Calculated properties

HSE06@PBE run on monoclinic ordered GeS0.5Se0.5 (space group P21/m, no. 11), uniaxial strain ε = -2.4% along [100] finished: calculated smallest direct gap = 1.423 eV; vs experiment: unstrained GeS0.5Se0.5 (alloy, Pnma): smallest direct gap 1.38 eV (polarised absorption and photoreflectance)
vdW-DF-C09 run on Ge2SbScTe5 (space group P3m1) finished: volume = 29.0 Å³/atom